* PbSnTe2 (P4/mmm), (110) surface, 19.4 Å film: RPBE ionization potential 4.17 eV
* ordered ZrSTe₀.₇₅Se₀.₂₅, nanosheet: PBE (remark: doubtful) ionization potential 4.95 eV
* wurtzite cadmium monosulfide, (101̄0) slab, 7.2 Å slab: PBE0@PBE ionization potential 6.93 eV [experimental value: CdS (P63mc): ionisation energy = 7.26 eV (photoemission)]
* BiSb₅Te₉ (Cm), nanosheet, 2L: PBE+D3(BJ) ionization potential 4.70 eV
* ilmenite-type lithium metaniobate, (0001) slab, 14.2 Å slab: PBE ionization potential 6.92 eV
* ordered Hf₀.₅Zr₀.₅O₂ (P2₁/m), (010) slab, 7.1 Å slab: PBE ionization potential 5.87 eV
* Ge₂Al₂S₅ (P3̄m1), nanosheet, 1L: MS2 ionization potential 5.51 eV
* t-hafnium(IV) oxide, (100) slab, 5.3 Å slab: PBE ionization potential 4.64 eV